- cubic IrSeI (P2_13): optB86b-vdW volume 21.8 Å³/atom
- orthorhombic mercury(II) bromide iodide (P2_12_12_1): r²SCAN+rVV10 volume 36.1 Å³/atom
- orthorhombic N3S4Cl (Fmm2): rev-vdW-DF2 volume 20.5 Å³/atom
- tetragonal Cs5GdO4 (cesium gadolinium oxide) (I-4): PBE volume 30.0 Å³/atom
- tetragonal GaBP2O8 (I-4): r²SCAN volume 12.5 Å³/atom
- K2PdCl4 (P4/mmm): r²SCAN volume 29.2 Å³/atom; vs measured: volume 28.77 Å³/atom (diffraction)
- triclinic Ag2PdCl5 (silver palladium chloride) (P-1): r²SCAN volume 23.4 Å³/atom
- hexagonal Mn3Bi2Sb (manganese bismuth antimonide) (P6_3/mmc): r²SCAN volume 23.6 Å³/atom
- orthorhombic SnK2SeS (Pnma): r²SCAN volume 33.0 Å³/atom
- trigonal VRuP2 (vanadium ruthenium phosphide) (P-3m1): r²SCAN volume 13.9 Å³/atom
- cubic Li6O5PCl (F-43m): r²SCAN volume 10.6 Å³/atom
- tetragonal Mn5Co8Ge3 (manganese cobalt germanide) (I4/mmm): r²SCAN volume 11.5 Å³/atom
- triclinic AuTeBr7 (P-1): r²SCAN+rVV10 volume 32.8 Å³/atom
- rhombohedral Co2MnMoO6 (cobalt manganese molybdenum oxide) (R3): r²SCAN+U volume 10.8 Å³/atom
- tetragonal CsMg2AuBi2 intermetallic (I4/mmm): r²SCAN+rVV10 volume 35.3 Å³/atom
- triclinic KVMoO6 (potassium vanadium molybdenum oxide) (P-1): r²SCAN+rVV10 volume 14.3 Å³/atom
- hexagonal AsTeCl (P6_3mc): r²SCAN+D4 volume 27.0 Å³/atom
- cubic Fe2Sc3Al3O12 (iron scandium aluminum oxide) (Ia-3d): r²SCAN+U volume 10.4 Å³/atom
- trigonal magnesium tetrahydroaluminate (P-3m1): vdW-DF-cx volume 12.5 Å³/atom
- orthorhombic GdPt2Cd5 intermetallic (Amm2): r²SCAN volume 21.3 Å³/atom
- orthorhombic CaYRh intermetallic (Pnma): r²SCAN volume 25.2 Å³/atom
- orthorhombic LiNi3O4 (lithium nickel oxide) (Immm): r²SCAN volume 8.7 Å³/atom
- tetragonal Cd2CsPCl2 (P-4m2): r²SCAN volume 30.4 Å³/atom
- rhombohedral Ni3MgGe2O8 (R-3m): r²SCAN+U volume 10.0 Å³/atom